Computed values

BiSbTe3 (R3m), ultrathin sheet, thickness 1 layer by HSE06 => theoretical smallest direct gap 1.388 eV
Rb2PoBr6 (Fm-3m) by HSE06 => theoretical smallest direct gap 3.605 eV
ordered PbSe0.5Te0.5 (I41/amd) by HSE06 => theoretical smallest direct gap 0.818 eV; vs measured: PbSe0.5Te0.5 (alloy, Fm-3m): band gap = 0.3 eV (300 K, optical gap)
h-BN, ultrathin sheet, 3 ML by non-SCC DFTB+LJ (tight binding) => theoretical smallest direct gap 3.947 eV; vs measured: BN (hexagonal (h-BN), P63/mmc): smallest direct gap = 6.45 eV (film, doped, 300 K, photocurrent excitation spectroscopy)
BaMgPF (P4/nmm), (101) surface, 7.8 Å film by HSE06 => theoretical smallest direct gap 2.292 eV
Ca2AsH (P4/nmm) by HSE06 => theoretical smallest direct gap 2.205 eV
AgCrO3F (C2/m), ultrathin sheet, thickness 1 layer by r2SCAN+D3(BJ) => theoretical smallest direct gap 1.751 eV
ordered BeSe0.5Te0.5 (110) (I-42d), 9.5 Å thin film by HSE03 => theoretical smallest direct gap 2.962 eV
MgLaNO (Pca21), (100) surface, 8.5 Å film by PBEsol => theoretical smallest direct gap 1.770 eV
Ti2Se3 (R-3c), (10-11) surface, 7.8 Å film by HSEsol => theoretical smallest direct gap 0.634 eV
AgP3O8 (C2/m), (110) surface, 4.1 Å film by HSE06 => theoretical smallest direct gap 5.149 eV
ordered Mg0.5Cd0.5S0.5Se0.5 (P3m1) by HSE12 => theoretical smallest direct gap 3.092 eV
Cd2HgS2Se (Cmc21) by r2SCAN => theoretical smallest direct gap 0.831 eV
Cd4ZnSSe4 (R3m), (11-20) surface, 6.3 Å film by HSE06 => theoretical smallest direct gap 2.460 eV
RbSb2 (110) (C2/m), 4.0 Å thin film by HISS (remark: doubtful: the k-mesh, or the interpolation on it, may be too coarse) => theoretical smallest direct gap 0.182 eV
Ba3SnCl2 (001) (Immm), 13.7 Å thin film by HSE06 => theoretical smallest direct gap 0.485 eV